First-principles data

Crystal & Symmetry & Case & Functional & Remark & Maximum zone-center phonon frequency (no LO-TO splitting) [cm⁻¹] & measured \\
\hline
Nb8Pd & I4/mmm, No. 139 & - & MACE-MPA-0 (machine-learned potential) & without LO-TO splitting & 212 & - \\
KBa2InBr6 & R3, No. 146 & - & DFT (PBEsol) & without LO-TO splitting & 130 & - \\
CuAlS2 & P6_3/mmc, No. 194 & +2.4% uniaxial strain along [11-20], other dimensions held & r2SCAN+D3(BJ)-ATM & without LO-TO splitting & 498 & unstrained CuAlS2 (I-42d): highest zone-centre phonon 446 cm⁻¹ (single crystal, 300 K, Raman scattering) \\
MnSiO3 & Pmma & on the lattice of CuSiO3 & rVV10 & without LO-TO splitting & 1016 & - \\
CoRu3Ni4 & P4/mmm, No. 123 & on the lattice of CoPt3Ni4 & DFT (PBEsol) & without LO-TO splitting & 228 & - \\
Sc3Zr2TiCo6 & Cmmm, No. 65 & +2.4% biaxial strain in the (001) plane & DFT (PBEsol) & without LO-TO splitting & 287 & - \\
Mg2Sc2Cu & I4/mmm, No. 139 & - & DFT-LDA & without LO-TO splitting & 272 & - \\
Ag2CdPbS2Se2 & Fmm2 & - & DFT (PBEsol) & without LO-TO splitting & 265 & - \\
Ga3Al3TeSe2S3 & P31m, No. 157 & +2% biaxial strain in the (0001) plane, other dimensions held & PET-OMat-S+D3(BJ) (machine-learned potential) & without LO-TO splitting & 404 & - \\
AlPO4 & P21 & +1.2% biaxial strain in the (001) plane & HISS & without LO-TO splitting & 1312 & - \\
ordered KGa0.5Al0.5O2 & I-4, No. 82 & - & MACE-MPA-0 (machine-learned potential) & without LO-TO splitting & 768 & - \\
YSbOS2 & P4/nmm & - & MACE-MPA-0+D3(BJ) (machine-learned potential) & without LO-TO splitting & 514 & - \\
CdSnSe2 & P4/mmm, No. 123 & on the lattice of CdHgSe2 & HSEsol & without LO-TO splitting & 153 & - \\
LiAg2SbS4 & I-4, No. 82 & -0.5% uniaxial strain along [110] & HSE06 hybrid DFT & without LO-TO splitting & 368 & - \\
Ti4Pt4Ge3Si & Amm2 & - & PET-OMAD-S (machine-learned potential) & without LO-TO splitting & 333 & - \\
InTl2 & I4/mmm & - & HSE06 hybrid DFT & without LO-TO splitting & 81 & - \\
RbRhTe2 & P-3m1 & - & PET-MAD-S 1.6 (machine-learned potential) & without LO-TO splitting & 195 & - \\
Ta4WC2N3 & P3m1, No. 156 & - & DFT (PBEsol) & without LO-TO splitting & 719 & - \\
Ba2NF & R-3m, No. 166 & - & DFT (PBEsol) & without LO-TO splitting & 389 & - \\
kotulskite (PdTe) & - & +1% biaxial strain in the (0001) plane & N12 & without LO-TO splitting & 193 & - \\
Nb4Co3Ir & I4/mmm, No. 139 & -4.5% uniaxial strain along [110], other dimensions held & DFT (PBEsol) & without LO-TO splitting & 307 & - \\
Nb2CuC & R-3m, No. 166 & on the lattice of Nb2AuC & DFT (PBEsol) & without LO-TO splitting & 631 & - \\
SrBeSbH & P3m1, No. 156 & +1.5% uniaxial strain along [0001] & r2SCAN meta-GGA & without LO-TO splitting & 1491 & - \\
Ti4N & Cmmm, No. 65 & - & r2SCAN meta-GGA & without LO-TO splitting & 589 & - \\